Simulation summary

According to DFT (PBEsol), ordered Ge0.25Si0.75O2 [C2/m] has a unit-cell parameter a of 8.487 Å, a b of 5.474 Å, a length of lattice vector c of 4.255 Å, a ρ_calc of 4.786 g/cc, an average nearest-neighbour interatomic distance of 1.780 Å and a conventional unit-cell parameter β of 90.44 degrees.
According to DFT (PBEsol), NaYbSe2 [R-3m] (remark: without LO-TO splitting) has an ω_max(Γ) of 187 cm⁻¹. In the lab, NaYbSe2 (R-3m) shows a highest zone-centre phonon of 172.8 cm⁻¹ (single crystal, 3.3 K, Raman).
According to PET-OMAD-S (machine-learned potential), ordered Nb0.5Ta0.5Mo [P4/mmm] has a cell volume per atom of 16 Å³ per atom.
At the DFT (r2SCAN) level, Y2GeSiO7 [Cm] (+3% uniaxial strain along [001]) (remark: doubtful) shows an orientationally averaged effective hole mass (harmonic average) of 3.561 m₀.
According to PBE+U, AgV2Sr4O9 [Fmm2] has a cell volume per atom of 14 Å³ per atom.
According to WC, a sheet of GaSe has an electron affinity of 3.8 eV.
According to DFT (PBEsol), SnAlZr4 [P-6m2] has a ρ_calc of 6.819 g/cc, an average nearest-neighbour interatomic distance of 2.871 Å, a unit-cell parameter a of 4.949 Å, a length of lattice vector c of 5.860 Å and a Sn-site bond length averaged over the 11 nearest neighbours of 3.068 Å.
According to LDA+U, Ti2N2O [Cmc21] (remark: doubtful) has an orientationally averaged effective hole mass (harmonic average) of 2.141 m₀.
According to MACE-MPA-0 (machine-learned potential), Rb3NbO8 [I-42m] (-1.5% biaxial strain in the (100) plane) has an E(ε) − E(0) of 1.783 meV atom⁻¹ and an average in-plane stress (tensile positive) of -1.097 GPa.
At the DFT (LDA) level, Al2GaB3N6 [Amm2] (at 4 GPa) shows a computed lowest direct bandgap of 1.848 eV.
According to DFT (LDA), Ni2CoFe [Cm] (+1% biaxial strain in the (001) plane) (remark: doubtful) has a magnetic moment of 1.3 μ_B/atom.
According to DFT (PBE), ZrLi2N2 [P-3m1] (+3% uniaxial strain along [11-20], other dimensions held) has a computed lowest direct bandgap of 2.446 eV.